First-principles data

w-BN (P63mc), at 2.5 GPa | WC | calculated Eg (direct): 8.437 eV; vs measured: BN (hexagonal (layered), P63/mmc): smallest direct gap = 6.42 eV (film, 300 K, photocurrent excitation spectroscopy)
MgGeN2 (P3m1), +1.6% biaxial strain in the (0001) plane | HSE06 | calculated Eg (direct): 1.246 eV; vs measured: MgGeN2 (Pna21): band gap = 4.28 eV (film, optical transmittance)
CsSbF6 (R-3) | PBE0@PBE | calculated Eg (direct): 8.444 eV
zincblende AlAs (F-43m), -1% uniaxial strain along [001] | PBEsol | calculated Eg (direct): 1.850 eV; vs measured: unstrained AlAs (zincblende, F-43m): smallest direct gap = 3.0 eV
InAlP2 (P3m1), -4.5% biaxial strain in the (0001) plane, other dimensions held | PBE | calculated Eg (direct): 1.570 eV; vs measured: Al0.5In0.5P (alloy, F-43m): smallest direct gap = 2.61 eV (film, 6e+17 carriers per cm³, p-type cladding layer in laser structure, photoreflectance)
zincblende BP (F-43m), +1.12% shear strain between [110] and [001] | GW (G₀W₀@PBE) | calculated Eg (direct): 4.180 eV; vs measured: BP (F-43m): smallest direct gap = 4.25 eV (film, photo- and electroreflectance)
antifluorite Rb2S (Fm-3m), +1.5% uniaxial strain along [001] | HSE06@PBE | calculated Eg (direct): 3.257 eV
B1 RbI | LDA | calculated Eg (direct): 3.742 eV; vs measured: band gap = 6.1 eV (rocksalt)
perovskite KZnF3 (Pm-3m), at 12 GPa | GLLB-SC | calculated Eg (direct): 9.592 eV
LiInO2 (I41/amd) | HSE06@PBE | calculated Eg (direct): 4.011 eV
zincblende ZnTe, at 4.5 GPa | LDA | calculated Eg (direct): 1.688 eV; vs measured: ZnTe (zincblende, F-43m) at ambient pressure: band gap = 2.28 eV (300 K)
2H-SnS2 | GW (G₀W₀@LDA) | calculated Eg (direct): 2.511 eV; vs measured: smallest direct gap = 2.88 eV (CdI2 type, single crystal, forbidden direct transitions, optical absorption)
B2AsSb (P-4m2), -1.5% biaxial strain in the (001) plane | r²SCAN | calculated Eg (direct): 1.082 eV
NaInO2 (R-3m), +1% uniaxial strain along [0001], other dimensions held | PBE0@PBE | calculated Eg (direct): 4.224 eV; vs measured: unstrained NaInO2 (R-3m): band gap = 3.85 eV (powder, diffuse reflectance)
B1 MgO, -3.6% biaxial strain in the (111) plane | PBEsol | calculated Eg (direct): 5.052 eV; vs measured: unstrained MgO (rock-salt, Fm-3m): band gap = 8.0 eV (approximate value)
diamond cubic Si (Fd-3m), at 3 GPa | r²SCAN | calculated Eg (direct): 2.733 eV; vs measured: Si (Fd-3m) at ambient pressure: smallest direct gap = 3.4 eV (298 K, at Γ)
SrSe (Fm-3m), on the lattice of SrS | HSE03 | calculated Eg (direct): 3.170 eV; vs measured: unstrained SrSe (NaCl structure, Fm-3m): smallest direct gap = 4.47 eV (2 K, at X)
ordered In0.5Al0.5Sb (P-4m2) | LDA | calculated Eg (direct): 0.347 eV
GaAl2N3 (P3m1) | PBE+D3 | calculated Eg (direct): 2.948 eV; vs measured: GaAl2N3 (alloy, P63mc): band gap = 4.87 eV (film, optical transmittance and reflectance)
rutile MgF2 (P42/mnm), at 3 GPa | HSE06 | calculated Eg (direct): 9.604 eV; vs measured: MgF2 (P42/mnm) at ambient pressure: optical gap = 11.8 eV (single crystal)
cubic BAs, +1.6% biaxial strain in the (111) plane, other dimensions held | PBE0 | calculated Eg (direct): 4.658 eV; vs measured: unstrained BAs (F-43m): smallest direct gap = 4.12 eV (298 K, ellipsometry)
ordered In0.5Al0.5N (P3m1) | HSE06@PBE | calculated Eg (direct): 2.052 eV; vs measured: In0.5Al0.5N (alloy, wurtzite, P63mc): optical gap = 2.56 eV (film, sputtered on sapphire, degenerate n-type 10^20-10^21 cm-3, Burstein-Moss shifted)
ordered Ga0.75Al0.25P (R3m) | HSE06 | calculated Eg (direct): 2.696 eV
cubic CdS (F-43m), +2.25% biaxial strain in the (110) plane | HSE06@PBE | calculated Eg (direct): 1.850 eV; vs measured: unstrained CdS (sphalerite, F-43m): band gap = 2.42 eV (298 K)